Simulation summary

FeInLi2O4 in I-4m2 (+3.6% shear strain between [100] and [001]) was studied in DFT (LDA), where its density of states within about 0.2 eV of the Fermi level equals 0.559 states/eV per atom, its spin polarisation near the Fermi level equals -74.73 %, its largest spin moment on one atom equals 2.391 μB, its energy relative to the unstrained cell equals 2.729 meV/atom and its shear stress equals 2.611 GPa.
Within MS2, Cd3Na2Te4 in P-43m (remark: doubtful: it includes the strain energy of another functional's geometry) is found to have a formation energy of -0.54 eV per atom.
Within PET-MAD-S 1.6+D3(BJ) (machine-learned potential), PbGePAs in R3m is found to have a volume of 29.4 Å³ per atom.
Within PET-OMAD-S (machine-learned potential), AlInS3 in R-3 (remark: without LO-TO splitting) is found to have a highest zone-center phonon frequency of 376 cm⁻¹.
When MgS (Fm-3m) is measured, the volume is 17.61 Å³/atom (diffraction). B4 MgS was studied in DFT-PBE, where its volume equals 23.0 Å³ per atom.
Ga4FeZnO8 in F-43m (at 9 GPa) was studied in revTPSS, where its largest spin moment on one atom equals 3.479 μB.
Within PBE+D3(BJ), MoWS2Se2 in P3m1 (+4.5% biaxial strain in the (0001) plane) is found to have a strain normal to the (0001) plane of -1.529 %.
A free-standing 2D crystal of Pb5CdO6 (-0.5% uniaxial strain in its plane, at right angles to a shortest lattice vector) was studied in PW91, where its calculated smallest direct gap equals 2.316 eV.
Within rigid-ion Morse (force field), TiO2 in P3221 (-1.5% biaxial strain in the (0001) plane) is found to have an energy relative to the unstrained cell of 1.629 meV/atom and a mean in-plane stress, positive in tension of -0.753 GPa.
FeSr3N3 in P63/m (on the lattice of Ba3FeN3) was studied in DFT-PBEsol, where its mean distance to the nearest neighbour equals 2.138 Å and its mean distance from the Sr site to its 6 nearest neighbours equals 2.880 Å.
TiGeO4 in Cmmm was studied in DFT-PBE (remark: doubtful), where its static dielectric constant equals 149.0.
Ga6Ni2B4O17 in Cm was studied in DFT (r2SCAN), where its largest spin moment on one atom equals 1.700 μB.
In experiments on CdS (F-43m), the highest zone-centre phonon is 246 cm⁻¹ (film, 4.1 nm, 100 K, in situ resonant Raman). Within DFT-PBEsol, zinc-blende CdS (+0.75% biaxial strain in the (111) plane) (remark: without LO-TO splitting) is found to have a highest zone-center phonon frequency of 231 cm⁻¹.
ordered Hf0.5Zr0.5O2 in P-4m2 (-1.5% biaxial strain in the (001) plane, other dimensions held) was studied in GW (G0W0 from LDA), where its calculated band gap equals 6.20 eV.
MgCdZn2O4 in P3m1 (+0.75% biaxial strain in the (11-20) plane) was studied in SevenNet-l3i5 (machine-learned potential), where its volume equals 13.5 Å³ per atom.
In2PO5 in P-1 (-1.5% biaxial strain in the (001) plane) was studied in MACE-MPA-0+D3(BJ) (machine-learned potential), where its energy relative to the unstrained cell equals 3.770 meV/atom and its mean in-plane stress, positive in tension equals -3.192 GPa.